[r2SCAN meta-GGA] Cs₂NaIrCl₆ (Fm3̄m, cubic), +1.6% [110] uniaxial strain, lateral dimensions fixed: low-frequency dielectric constant = 6.6
[DFT (PBEsol)] Ga₄N₃As (P3m1, trigonal), under biaxial strain of -1.5% in the (101̄0) plane (remark: doubtful): strain energy E_s = 4.405 meV per atom
[DFT (PBEsol)] In3Al2NAs4 (Imm2): volume per atom = 22.7 Å3/atom
[PBEsol+DMFT] ferroelectric LiNbO₃, +2% equibiaxial strain in (0001), other strain components zero: largest screened d-shell local moment in the paramagnetic phase = 0.014 μB, maximum instantaneous local moment of a d shell = 1.361 μB
[PET-OMAD-S (machine-learned potential)] Au₂Al₃ (P3̄m1, trigonal): second-order elastic constant C11 = 143.2 GPa, second-order elastic constant C12 = 107.0 GPa, second-order elastic constant C13 = 69.56 GPa, second-order elastic constant C33 = 129.1 GPa, second-order elastic constant C44 = 2.59 GPa
[DFT (PBEsol)] Li2SrO2 (P-3m1): Debye temperature from elastic constants = 550.9 K
[DFT (PBEsol)] Ba₂ScAuO₆ (Fm3̄m, cubic): low-frequency dielectric constant = 24.0
[DD-r2SCANH] β-InSe, +2% [11̄00] uniaxial strain, lateral dimensions fixed: theoretical direct band gap = 1.460 eV [measured: unstrained InSe (P63/mmc): band gap = 1.34 eV (single crystal, 17 K, optical absorption edge)]
[DFT (PBEsol)] NbTaMo₄ (Cmm2, orthorhombic): aggregate compressional wave velocity V_P = 5.829 km s⁻¹, shear sound speed (polycrystalline) = 2.988 km s⁻¹, Debye temperature from elastic constants = 395.6 K
[DFT-LDA] Ca₆SeS₅ (P6̄2m, hexagonal): Debye temperature from elastic constants = 435.7 K
[HSE06 hybrid DFT] Mg3N2 (P63/mmc): theoretical band-gap energy = 2.55 eV [measured: Mg3N2 (anti-bixbyite, Ia-3): band gap = 2.8 eV]
[PBE0] half-Heusler VRuSb: theoretical band-gap energy = 1.86 eV
[HSE06 hybrid DFT] TiNbB₄ (Pmmm, orthorhombic), 1/1 superlattice: electronic DOS in a window of about ±0.4 eV centered on the Fermi energy = 0.206 states/eV per atom
[r2SCAN meta-GGA] HfTaNbC₃ (P3m1, trigonal), +2.4% equibiaxial strain in (112̄0), other strain components zero: electronic DOS in a window of about ±0.2 eV centered on the Fermi energy = 0.279 states/eV per atom, direction-averaged ω_p = 5.414 eV, directionally averaged resistivity–mean free path product = 12.34 10⁻¹⁶ Ω m², half-trace of the in-plane stress tensor (compression negative) = 15.62 GPa
[DFT (PBEsol)] NiSn (P6₃/mmc, hexagonal): E_form = -0.30 eV atom⁻¹ [measured: NiSn (phase not stated): formation enthalpy = -62.7 kJ/mol (298 K)]
[r2SCAN meta-GGA] SrPbCu2O2Se2 (P3m1), on the lattice of SrPbCu2O2S2: electronic DOS in a window of about ±0.2 eV centered on the Fermi energy = 0.697 states/eV per atom
[DFT (PBEsol)] Ba₂SrGa₂AsP₃ (Cm, monoclinic): E_form = -0.88 eV atom⁻¹
[r2SCAN meta-GGA] Cd₂Be₂SSe₃ (P3m1, trigonal): unit cell dimension a = 3.908 Å, c-axis lattice parameter = 13.26 Å, ρ = 4.847 g/cm³, average distance from each atom to its closest neighbor = 2.328 Å
[r2SCAN meta-GGA] SrSnTe₂ (R3̄m, rhombohedral): theoretical direct band gap = 1.474 eV
[HSE06 hybrid DFT] Ga₃B₂Sb₅ (Imm2, orthorhombic): theoretical band-gap energy = 0.63 eV
[r2SCAN meta-GGA] Mn2N (P63/mmc), at 6 GPa: lowest optical phonon frequency at Γ (imaginary shown as negative) = 170.8 cm^-1
[r2SCAN meta-GGA] InPd₂Cu (Fm3̄m, cubic): lowest optical phonon frequency at Γ (imaginary shown as negative) = 128.1 cm^-1
[DFT (PBEsol)] Ba₂AlNbO₆ (Fm3̄m, cubic): theoretical direct band gap = 3.090 eV
[TM] HfZr4 (Immm), +2% biaxial strain in the (010) plane: electronic DOS in a window of about ±0.2 eV centered on the Fermi energy = 0.905 states/eV per atom, strain energy E_s = 11.12 meV per atom, half-trace of the in-plane stress tensor (compression negative) = 3.890 GPa
[DFT (PBEsol)] Ta2Nb4C3N3 (P3m1): lowest optical phonon frequency at Γ (imaginary shown as negative) = 67.10 cm^-1, basal-plane resistivity due to electron-phonon scattering at 300 K = 37.96 μΩ-cm, ρ_ph(300 K) along c = 38.70 μΩ-cm, e-ph coupling constant = 0.653, 300 K electron mean free path = 3.761 nm
[DFT (PBEsol)] RbCaIrH₆ (F4̄3m, cubic): lowest optical phonon frequency at Γ (imaginary shown as negative) = 99.42 cm^-1, average ε_∞ = 3.813, isotropically averaged refractive index n(λ → ∞) = 1.953, optical birefringence (extraordinary minus ordinary) = 0.000
[r2SCAN+D3(BJ)] tetragonal KN₃ (remark: without LO-TO splitting): highest Γ-point phonon frequency = 2113 cm^-1 [measured: highest zone-centre phonon = 2002 cm⁻¹ (infrared)]
[DFT (PBEsol)] AuCuCoSn (P3m1, trigonal), under 15 GPa: ρ_0λ within the basal plane = 10.46 10⁻¹⁶ Ω m², ρ_0 × λ (∥ c) = 15.03 10⁻¹⁶ Ω m²
[SevenNet-l3i5 (machine-learned potential)] Ta5V (P4/mmm): E_form = 0.00 eV atom⁻¹
[HSE06 hybrid DFT] ZrTiNb₂Si₂ (P4mm, tetragonal) (remark: without LO-TO splitting): highest Γ-point phonon frequency = 396 cm^-1
[HISS] Na₂BaSiS₄ (I4̄2m, tetragonal): theoretical band-gap energy = 4.41 eV
[r2SCAN+D3(BJ)] fcc Cu: electronic DOS in a window of about ±0.2 eV centered on the Fermi energy = 0.281 states/eV per atom, average Fermi velocity = 11.48 10⁵ m/s, direction-averaged ω_p = 9.373 eV, directionally averaged resistivity–mean free path product = 6.464 10⁻¹⁶ Ω m² [measured: plasma energy = 8.4 eV (300 K, infrared Drude fit)]